Simulation summary

When W2MoGe2Si4 (#8) (uniaxial [010] strain of -3%) is calculated with rev-vdW-DF2, the theoretical band gap Eg is 0.00 eV.
We ran PBE on Ni12Ga3Sn (#123) and found that its total magnetic moment per atom is 0.16 μB per atom.
We ran PBE+U on CoNi3Mn4O12 (#12) and found that its total magnetic moment per atom is 0.15 μB per atom.
We ran LDA on WNbTe4 (#187) and found that its near-Fermi-level density of states (DOS, window half-width ≈ 0.2 eV) is 0.574 states/eV per atom.
We ran r2SCAN on CoPtNi2Si4 (Pm) (remark: doubtful: it includes the strain energy of another functional's geometry) and found that its ΔHf is -0.52 eV/atom.
When TiWO5 (Pmc21) is calculated with PBE (remark: doubtful), the hole conductivity effective mass (directional harmonic mean) is 3.918 m_0.
When dicalcium lead tetraoxide (#55) is calculated with RPBE, the hole conductivity effective mass (directional harmonic mean) is 1.905 m_0.
We ran PBE+D3(BJ) on NbWMo2S8 (P3m1) (+1.5% uniaxial strain along [1-100], other dimensions held) and found that its strain energy per atom is 2.446 meV/atom and its uniaxial normal stress (compression negative) is 3.180 GPa.
We ran PBE on a freestanding sheet of molybdenum(IV) oxide (biaxially strained in plane by +4%) and found that its electron affinity χ is 6.19 eV.
When SrZn2N2 (#10) is calculated with r2SCAN, the shortest Sr nearest-neighbour distance is 2.652 Å and the longest Sr–neighbour distance in the first coordination sphere is 3.425 Å.
When Na2LiAlH6 (Fm-3m) (+2% uniaxial strain along [110]) is calculated with HSE06@PBE, the theoretical band gap Eg is 3.68 eV.
In the lab, SiO2 (P6222) shows a volume of 13.23 Å³/atom (diffraction). When high quartz (silicon(IV) oxide) is calculated with Vashishta (force field), the average volume per atom is 13.3 A^3/atom.